When HfTi3Zn2 (P4mm, tetragonal) (fixed HfTi3Cu2 cell) is calculated with r²SCAN, the average nearest-neighbor distance is 2.720 angstrom and the mean distance between the Zn site and its first-shell neighbors is 2.849 angstrom.
We ran r²SCAN on Hf4N (Pm-3m) and found that its formation enthalpy is -0.8 eV atom⁻¹.
We ran LDA on Al2As2In3Sb3 (Imm2, orthorhombic) and found that its formation enthalpy is -0.2 eV atom⁻¹.
When Ba2OP2Sr2 (I4/mmm, tetragonal) (+1% equibiaxial strain in (001)) is calculated with r²SCAN, the V/N is 29 Å³ per atom.
We ran PET-MAD-S 1.6 (machine-learned potential) on AsFSrZn (P4/nmm, tetragonal) and found that its formation enthalpy is -2.1 eV atom⁻¹.
We ran rVV10 on GeHgS (P3m1, trigonal) (+2.4% equibiaxial strain in (0001)) and found that its computed min. direct gap is 1.098 eV.
We ran r²SCAN on Pb2SSe2Zn (P-3m1, trigonal) and found that its theoretical density is 7.506 g/cc, its average nearest-neighbor distance is 2.846 angstrom, its unit-cell parameter a is 4.092 angstrom, its c is 10.22 angstrom and its ⟨d⟩ from the Zn site to its 6 NNs is 2.739 angstrom.
We ran r²SCAN on Al3BN3Sb (P3m1, trigonal) and found that its theoretical density is 4.081 g/cc, its average nearest-neighbor distance is 1.896 angstrom, its unit-cell parameter a is 2.969 angstrom, its c is 13.62 angstrom and its ⟨d⟩ from the N site to its 4 NNs is 1.838 angstrom.
We ran PET-MAD-S 1.6 (machine-learned potential) on Ga5Mg2Zn (Cmmm, orthorhombic) and found that its wavenumber of the lowest-lying optical phonon at the Brillouin zone centre (negative if imaginary) is 22.81 1/cm.
We ran r2SCAN+SOC on AgCuMg4 (I422, tetragonal) and found that its formation enthalpy is -0.1 eV atom⁻¹.
We ran PBEsol on Mg2OS3Zr (Cm, monoclinic) and found that its static ε_r is 14.
When Mg2In3GaO8 (R-3m) is calculated with MACE-MPA-0 (machine-learned potential), the V/N is 13 Å³ per atom.
We ran PET-OMat-S (machine-learned potential) on w-BN (P63mc, hexagonal) (-2.4% uniaxial strain parallel to [1-100]) and found that its E_strained − E_unstrained is 9.787 meV per atom and its σ (uniaxial, tension positive) is -22.31 GPa.
When Ni3SiZn3 (R-3m, rhombohedral) (fixed Ni3Zn3Ga cell) is calculated with PBEsol, the net magnetic moment μ is 0.0 μB/atom.
When RbYS2 (P63/mmc) (+2.25% biaxial strain in the (10-10) plane) is calculated with PBEsol, the V/N is 27 Å³ per atom. Measurements on unstrained RbYS2 (R-3m) find a volume of 26.95 Å³/atom (302 K, diffraction).
When GeIn2MgN4 (Pm, monoclinic) is calculated with mBEEF, the V/N is 14 Å³ per atom.